PET-OMat-S (machine-learned potential) run on tetragonal Mn4CoNi5 (P4/mmm) (remark: doubtful: it relaxed to a cell whose proportions differ from the given one's by over 8%) finished: volume = 11.9 Å³/atom
r2SCAN meta-GGA run on A15 Mo3Ir, +0.75% biaxial strain in the (110) plane finished: volume = 15.5 Å³/atom
MACE-MPA-0 (machine-learned potential) run on trigonal TiMo3Al2C2 (P3m1), +2% uniaxial strain along [0001] finished: volume = 13.4 Å³/atom
PBEsol+U run on orthorhombic Sr2Mn2O5 (Pbam), spins ferromagnetic finished: volume = 12.7 Å³/atom [measured: Sr2Mn2O5 (Pbam): volume 12.58 Å³/atom (diffraction)]
PBE+D3(BJ) run on ZrMoS4 (P-6m2) finished: volume = 19.3 Å³/atom
PET-OMAD-S (machine-learned potential) run on tetragonal TiPd2Zn (P4/mmm), +1% biaxial strain in the (001) plane finished: volume = 14.7 Å³/atom
DFT (PBE) run on AuGaTe2 (R-3m) finished: volume = 24.9 Å³/atom
PBE+D3(BJ) run on rhombohedral CdMgO2 (R-3m) finished: volume = 11.3 Å³/atom
PET-OMAD-S (machine-learned potential) run on hexagonal TiGe (P6_3/mmc), started as wurtzite finished: volume = 20.9 Å³/atom
DFT (PBEsol) run on orthorhombic MgZnSeTe (Pmm2), +1% biaxial strain in the (001) plane finished: volume = 27.4 Å³/atom
DFT (PBE) run on monoclinic Pb8SeTe7 (C2/m), -0.8% uniaxial strain along [010] finished: volume = 34.6 Å³/atom
DFT (PBE) run on monoclinic ZrTi3O8 (Cm) finished: volume = 12.4 Å³/atom
DFT (PBE) run on Cs2AgSbBr6 double perovskite finished: volume = 36.7 Å³/atom
SevenNet-l3i5 (machine-learned potential) run on WC-type VN (P-6m2), +3% uniaxial strain along [1-100] finished: volume = 8.7 Å³/atom [measured: unstrained VN (Fm-3m): volume 8.77 Å³/atom (diffraction)]
DFT-LDA run on tetragonal TlInTe2 (I4/mcm) finished: volume = 30.0 Å³/atom [measured: volume 32.28 Å³/atom (diffraction)]
PET-OMAD-S (machine-learned potential) run on orthorhombic PdNiSi2 (Pmn2_1), -2.4% biaxial strain in the (010) plane finished: volume = 13.0 Å³/atom